DFT results

* trigonal silicon carbide (space group No. 156): DFT-HSE06 computed band-gap energy 2.70 eV [measured: SiC (4H, P63mc): band gap = 3.26 eV (indirect)]
* tetragonal ordered Zn2Ge0.5Si0.5O4 (space group No. 82): HSE06@PBE computed band-gap energy 4.27 eV
* Sn2ZrTiO6 (space group R3m): PBE0 computed band-gap energy 3.87 eV
* tetragonal CdMnTe2 (space group No. 122): DFT-PBE computed band-gap energy 1.39 eV [measured: CdMnTe2 (alloy, F-43m): band gap = 2.2 eV (293 K, optical absorption edge)]
* orthorhombic YBa2Cu3O7, +0.75% shear strain between [010] and [100]: PW91 computed band-gap energy 0.00 eV
* trigonal Ta2NbMoP4 (space group No. 156), +3% biaxial strain in the (0001) plane: DFT-PBEsol computed band-gap energy 0.00 eV
* Ti4C3N (space group R-3m), -0.75% biaxial strain in the (0001) plane: DFT-PBE computed band-gap energy 0.00 eV
* germanium monosulfide, 2D slab: HSE06@PBE computed band-gap energy 2.44 eV